Computed values

C in R-3m, +1% uniaxial strain along [11-20]; PBE+rVV10L; energy relative to the unstrained cell 2.723 meV/atom; uniaxial stress, positive in tension 9.395 GPa
SiGe in R-3m; GFN1-xTB (tight binding); shear modulus (Hill average) 39.75 GPa; Young's modulus (Hill average) 102.0 GPa; elastic constant C11 136.4 GPa; elastic constant C12 53.48 GPa; elastic constant C13 44.99 GPa; elastic constant C33 143.5 GPa
In2AlP2As in P3m1, trigonal, +3% biaxial strain in the (0001) plane, other dimensions held; GW (G₀W₀@PBE); calculated smallest direct gap 0.861 eV
W3Zr2Si4 in C2/m, monoclinic; WC; density of states within about 0.2 eV of the Fermi level 0.564 states/eV per atom
SrEu in Cmmm, orthorhombic; WC; magnetic moment 0.00 μB/atom
ordered ZnS0.5Se0.5 in P3m1, trigonal; DFT-PBEsol; volume 20.8 Å³/atom
ThTc2Si2 in I4/mmm, tetragonal, -0.8% biaxial strain in the (001) plane; SevenNet-l3i5 (machine-learned potential); energy relative to the unstrained cell 1.139 meV/atom; mean in-plane stress, positive in tension -1.261 GPa
Ba2TiSnO6 in P4mm, -2% biaxial strain in the (001) plane; PET-OMAD-S (machine-learned potential); volume 13.1 Å³/atom
bismuth pyrotitanate in Fd-3m, cubic; PBE0; calculated smallest direct gap 4.611 eV [measured: band gap = 2.9 eV (powder)]
ordered Ga0.75Al0.25P in P3m1, trigonal; DFT-r2SCAN; density 3.679 g/cm³; mean distance to the nearest neighbour 2.360 Å; lattice constant a 3.847 Å; lattice constant c 12.68 Å; mean distance from the P site to its 4 nearest neighbours 2.363 Å
trigonal elemental selenium in P3_121, trigonal; PET-OMat-S (machine-learned potential); shear modulus (Hill average) 6.31 GPa; Young's modulus (Hill average) 15.14 GPa; elastic constant C11 8.32 GPa; elastic constant C12 2.32 GPa; elastic constant C13 5.61 GPa; elastic constant C33 59.69 GPa [measured: shear modulus = 9 GPa, Young's modulus = 24 GPa, C11 = 19.8 GPa (single crystal), C12 = 7.1 GPa (hexagonal, single crystal, 300 K), C13 = 20.2 GPa (at room temperature, on a single crystal), C33 = 74.1 GPa]
indium(II) sulfide in R3m, rhombohedral; HSE06@PBE; calculated smallest direct gap 1.310 eV [measured: InS (Pnnm): smallest direct gap = 2.45 eV (single crystal, 290 K, electroreflectance)]